Calculated properties

r2SCAN+rVV10 run on MgAuAs [#62] finished: heat of formation = -0.34 eV atom⁻¹
r²SCAN run on ZrNb2O5 [#119] finished: ρ_calc = 5.70 g/cc, formation energy with respect to competing phases = 77 meV per atom, cohesive energy = 7.04 eV atom⁻¹, N(E_F) = 0.16 per eV per atom
HSE06 run on chalcopyrite MgSiAs2 [I-42d] finished: theoretical E_g^dir = 1.82 eV, ρ_calc = 3.59 g/cc, formation energy with respect to competing phases = -13 meV per atom [experiment: band gap = 1.83 eV]
r²SCAN run on Ag2GaAlO4 [Pbcn] finished: net spin moment = 0.00 μ_B/atom
r²SCAN run on Li2BaFeAlAs2P [#59] finished: heat of formation = -0.87 eV atom⁻¹
r²SCAN run on Al2MoO6 [#141] finished: net spin moment = 0.00 μ_B/atom
r2SCAN+U run on MnFe6In3GaTiO18 [P312], (2-1-11) surface finished: surface energy = 1.26 J/m²
r2SCAN+rVV10 run on FeGeS2 [#2] finished: ρ_calc = 4.99 g/cc, formation energy with respect to competing phases = 128 meV per atom, cohesive energy = 4.09 eV atom⁻¹, N(E_F) = 0.17 per eV per atom
r²SCAN run on (010)-oriented YZn2 surface [#74] finished: surface energy = 1.35 J/m²
r²SCAN run on Lu3O4 [P-1] finished: ρ_calc = 9.25 g/cc, formation energy with respect to competing phases = 82 meV per atom, cohesive energy = 7.07 eV atom⁻¹
r²SCAN run on VRuAs [P-62m] finished: volume = 14.6 Å³ per atom
r²SCAN run on Mg3ZrO5 [#131] finished: net spin moment = 0.00 μ_B/atom
r²SCAN run on (100)-oriented Fe4Pt2CuGa surface [#139] finished: work function φ = 4.27 eV
r²SCAN run on InBH4 [#63] (remark: the crystal is unstable) finished: ΔE for H2 release = -0.30 eV per molecule
r²SCAN run on LaCoHf2N4 [P2/c] finished: ρ_calc = 9.69 g/cc, formation energy with respect to competing phases = 290 meV per atom, cohesive energy = 6.33 eV atom⁻¹
r2SCAN+rVV10 run on GeTaSe4 [P-6m2] finished: volume = 22.6 Å³ per atom
r2SCAN+rVV10 run on Rb2CrS2 [Immm] finished: bulk modulus K = 34 GPa
r²SCAN run on ZrTaNb4Mn9Sn5 [#82] finished: bulk modulus K = 113 GPa
r2SCAN+rVV10 run on Cr2WSe5 [#149] finished: heat of formation = -0.70 eV atom⁻¹
r²SCAN run on Cu2NiSnS4 [#42] finished: heat of formation = -0.43 eV atom⁻¹
GGA-PBEsol run on CoRhGe [Pnma] finished: heat of formation = -0.31 eV atom⁻¹
GGA-PBEsol run on Mg15Ni7Al8O15 [#123] finished: ρ_calc = 4.42 g/cc, formation energy with respect to competing phases = 39 meV per atom, N(E_F) = 0.12 per eV per atom
r²SCAN run on LaMnSiO5 [C2/c] finished: ρ_calc = 5.18 g/cc, formation energy with respect to competing phases = 4 meV per atom, cohesive energy = 6.31 eV atom⁻¹
HSE06 run on Zn2BeIn4Te9 [C2] finished: theoretical band gap = 1.63 eV